First-principles data

PdTl₂Cl₃Br [Amm2] / vdW-DF-cx / V/N: 30 Å3/atom
AgAuMg₂ [Fm3̄m] / GGA-PBEsol / V/N: 17 Å3/atom
Ga₂Fr₂P₂O [C2/m] / AM05 / V/N: 26 Å3/atom
SrZn2AlSi [I4mm] / PET-OMat-S (machine-learned potential) / V/N: 20 Å3/atom
CuRu₂Ti₃ [P4/mmm] / PET-MAD-S 1.6 (machine-learned potential) / V/N: 15 Å3/atom
Nb2VC3 [P4/mmm] / r2SCAN+SOC / V/N: 11 Å3/atom
NiAs-type scandium monotelluride, +1.5% uniaxial strain along [11-20] / TM / V/N: 25 Å3/atom
TiLa₂MgO₆ [R3̄] / SevenNet-l3i5 (machine-learned potential) / V/N: 12 Å3/atom [experiment: TiLa2MgO6 (P21/c): volume = 12.10 Å³/atom (diffraction)]